Simulation summary

According to r2SCAN, KNaTeS2 (space group No. 36) has a calculated band-gap energy of 1.0 eV.
At the GW (G₀W₀@r2SCAN) level, ordered W0.5Mo0.5S2 (space group No. 187) (start: r²SCAN) shows a calculated band-gap energy of 1.7 eV. In the lab, W0.5Mo0.5S2 (alloy, P63/mmc) shows a band gap of 1.4 eV (photoluminescence at ambient conditions).
At the HSE06 level, Li5BiO5 (space group No. 12) shows a calculated band-gap energy of 3.0 eV.
At the HSE06 level, cubic cesium antimonide shows a calculated band-gap energy of 1.3 eV. When Cs3Sb (Fm-3m) is measured, the band gap is 1.6 eV (DO3).
At the HSE06 level, Tl3HgBr5 (space group P4/mmm) shows a calculated band-gap energy of 2.4 eV.
At the PBE level, Ti3B2N2 (space group No. 166) shows a calculated band-gap energy of 0.0 eV.
According to HSE06, Li2BaTiSe4 (space group No. 121) has a calculated band-gap energy of 2.5 eV.
According to r2SCAN, elpasolite K2LiScF6 (space group No. 225) has a calculated band-gap energy of 7.7 eV.
According to HSE06, K3TaSe4 (space group No. 62) has a calculated band-gap energy of 3.0 eV.
At the r2SCAN level, ZrVO3(PO4) (space group No. 14) shows a calculated band-gap energy of 3.5 eV.
According to HSE06, Cd3Ga4MoO12 (space group No. 206) has a calculated band-gap energy of 2.9 eV.
According to HSE06, Lu3GaZr2F20 (space group P1) has a calculated band-gap energy of 8.3 eV.
According to HSE06, Ba4Ti3SnO12 (space group R3m) has a calculated band-gap energy of 4.3 eV.
According to r2SCAN, WRu2B5 (space group No. 187) has a calculated band-gap energy of 0.0 eV.
According to r2SCAN+rVV10, PdIn2 (space group I4/mcm) has a calculated band-gap energy of 0.0 eV.
At the DD-r2SCANH with spin-orbit coupling level, NaSbBr3F (space group No. 2) shows a calculated band-gap energy of 4.7 eV.
According to G0W0 with spin-orbit coupling, SrHg2O2 (space group No. 12) has a calculated band-gap energy of 3.0 eV.
At the HSE06 level, InRhSe2Cl2 (space group No. 11) shows a calculated band-gap energy of 1.7 eV.
According to HSE06, Lu2WO3F6 (space group No. 158) has a calculated band-gap energy of 5.8 eV.
At the r2SCAN level, LiCu3Ti5O6 (space group I4mm) shows a calculated band-gap energy of 0.0 eV.
According to PBEsol, Nb2In7C (space group No. 164) has a calculated band-gap energy of 0.0 eV.
At the PBEsol level, ZrTa2C2 (space group No. 166) shows a calculated band-gap energy of 0.0 eV.
According to DD-RSH-CAM with spin-orbit coupling, CdZn(SeCN)4 (space group I-4) has a calculated band-gap energy of 5.6 eV.
At the r2SCAN+rVV10 level, Li5TiP3 (space group C2/m) shows a calculated band-gap energy of 0.8 eV.